Calculated properties

## BaPtBi (space group P-6m2)
r2SCAN meta-GGA results
cell parameter a: 4.736 Å
lattice constant c: 4.845 Å

## (010)-oriented Mn2TiS4 surface (space group C2/m), thickness t = 4.9 Å
DFT (PBEsol) results
avg. NN distance rNN: 2.248 Å
slab thickness d between the centres of the outermost atoms: 4.273 Å
shortest nearest-neighbor distance: 2.183 Å

## Sn2S3, P substituting for S (2-fold site) in a sheet, 1 in 18
HSE06 hybrid DFT results
remark: doubtful: it includes the strain energy of another functional's geometry
energy of substitution: 2.00 eV

## Ti12Cu3Ni (space group I4/mmm)
DFT (PBEsol) results
volume: 15.1 Å³/atom

## Fe2NiGa (space group I4/mmm), point defect Si(Ga), site fraction 1/9
DFT (PBEsol) results
N(E) within ~0.4 eV of EF: 0.819 states/eV per atom
spin polarization around the Fermi energy: -16.34 %
net spin magnetic moment per cell: 39.99 Bohr magnetons
largest atomic spin magnetic moment: 2.177 Bohr magnetons

## (110)-oriented Co3Ga2 surface (space group P4/mmm), thickness t = 5.9 Å
HSE03 results
remark: doubtful: it includes the strain energy of another functional's geometry
surface energy: 1.01 J/m2

## 2H-CdI2 (space group P-3m1), isolated sheet, 1-layer
r2SCAN meta-GGA results
calculated minimum direct band gap: 3.132 eV
lab value: CdI2 (P63mc): smallest direct gap 3.8 eV (at an unstated temperature, by optical reflectivity, on a single crystal)

## Cu4Zn3 (space group I4/mmm), point defect Mg(Zn) (next to 6 Cu and 8 Zn), site fraction 1/15
DFT (PBEsol) results
N(E) within ~0.4 eV of EF: 0.264 states/eV per atom

## Mg5Zn3 (space group P6_3/mcm), point defect H(i)⁰, 32-atom supercell, referenced to the pure elements
PET-MAD-S 1.6 (machine-learned potential) results
energy of formation: 0.43 eV

## NbMo2Se4Te2, isolated sheet
r2SCAN meta-GGA results
cell parameter a: 3.359 Å
unit-cell parameter b: 17.96 Å
geometric thickness (center to center of the outermost atoms): 3.849 Å

## (10-10)-oriented In6N3PAs2 surface (space group P31m), thickness t = 17.3 Å
r2SCAN meta-GGA results
surface energy: 0.12 J/m2

## (11-20)-oriented Pb4SnS5 surface (space group R-3m), thickness t = 8.3 Å
r2SCAN meta-GGA results
ionization energy: 4.48 eV

## (110)-oriented SrH4N2 surface (space group I4_1/amd), thickness t = 7.7 Å
DFT (PBEsol) results
ionization energy: 4.32 eV

## HNiOCl (space group Cm), Sb substituting for Ni, 1 in 9
BEEF-vdW results
net spin magnetic moment per cell: 15 Bohr magnetons
largest atomic spin magnetic moment: 1.498 Bohr magnetons

## Ga2Al2P3As (space group Pm), point defect v(As)⁰, calculated in a cell of 32 atoms
PBEsol+D3(BJ) results
remark: doubtful: the moment doesn't fit the electron count, so bands are partly filled on this k-mesh
net spin magnetic moment per cell: 0.687 Bohr magnetons
largest atomic spin magnetic moment: 0.089 Bohr magnetons

## high-pressure clinoenstatite (MgSiO3) (space group C2/c)
PBE0 results
calculated largest energy gap near the Fermi level: 7.365 eV
calculated E_gap (HOMO-LUMO): 7.365 eV
lab value: MgSiO3 (enstatite, Pbca): band gap 8.8 eV (300 K, normal-incidence specular reflectance)

## Sc4In2O (space group I4/mmm), point defect In(Sc)⁰ (10-fold site), calculated in a cell of 35 atoms
HISS results
N(E) within ~0.4 eV of EF: 0.229 states/eV per atom

## (010)-oriented Ca6SeTe5 surface (space group C2/m), thickness t = 6.6 Å
MACE-MPA-0 (machine-learned potential) results
surface energy: 0.62 J/m2

## YAg5 (space group F-43m), point defect Zn(Ag) (6-fold site), site fraction 1/20
r2SCAN meta-GGA results
cell parameter a: 7.730 Å
avg. dopant–NN distance (6 neighbors): 2.653 Å
volume change per atom: -0.982 %

## VSn (space group I4/mmm), (110) surface, 9.0 Å film
r2SCAN meta-GGA results
surface energy: 1.31 J/m2

## Ba2IrO4 (space group I4/mmm)
DFT (PBEsol) results
N(E) within ~0.4 eV of EF: 0.479 states/eV per atom

## CuBO2 (space group I-42d), (110) surface, 9.1 Å film
HISS results
electron affinity: 2.45 eV

## Ca2PdH4 (space group I4/mmm)
MGGAC results
harmonic average of the effective mass of holes over crystal directions: 0.750 m0

## (100)-oriented Ag3Cu surface (space group P4/nmm), thickness t = 8.5 Å
HSE06 hybrid DFT results
calculated Eg: 0.00 eV